Computed values

At the MN15-L level, Hf₃VSi₄ [Pmmm] shows a density of states within about 0.2 eV of the Fermi level of 0.492 states/eV per atom. According to PET-MAD-S 1.6 (machine-learned potential), Ba₂MgSe₃ [Immm] has an energy of formation of -1.98 eV/atom. At the HSE06 level, ordered InAl₀.₇₅Ga₀.₂₅O₃ [P-1] shows a calculated band gap of 4.05 eV. At the LDA level, Hg₃Ag [Cmmm] shows a density of states within about 0.2 eV of the Fermi level of 0.269 states/eV per atom and a mean Fermi velocity of 11.45 10⁵ m/s. According to HISS, Nb3Rh [Fm-3m] has a lowest optical phonon at the zone centre (negative if imaginary) of 180.1 cm⁻¹. At the r2SCAN level, Rb₂ZrClI₃Br₂ [Cm] (under uniaxial strain of +1% in the [001] direction) shows a lattice constant a of 10.66 Å, a lattice constant b of 11.66 Å, a lattice constant c of 7.773 Å, a density of 3.927 g/cm³, a mean distance to the nearest neighbour of 2.864 Å and a shortest distance from Zr to its first shell of neighbours of 2.454 Å. According to PBEsol, SrZnInGa₂ [C2] has a density of states within about 0.4 eV of the Fermi level of 0.306 states/eV per atom. At the WC level, BeO [F-43m] (-1.5% biaxial strain in the (001) plane) shows a volume of 6.9 Å³/atom. Experiment gives unstrained BeO (P63mc) a volume of 6.90 Å³/atom (diffraction). According to r2SCAN+SOC, TaV₅Pd₄ [Cmmm] has a density of states within about 0.4 eV of the Fermi level of 0.906 states/eV per atom and an energy of mixing from Ta3Pd2 and V3Pd2 in the I4/mmm structure of 51.60 meV/atom. According to r2SCAN+SOC, GaAl3P2Sb2 [Cm] has a mean electron mass of 0.23 m_e. According to TASK, Ba₃La₄O₉ [R32] has a mean electron mass of 1.03 m_e. At the r2SCAN level, ordered ZrTa₀.₅Nb₀.₅Ge [Immm] shows a density of states within about 0.2 eV of the Fermi level of 0.448 states/eV per atom.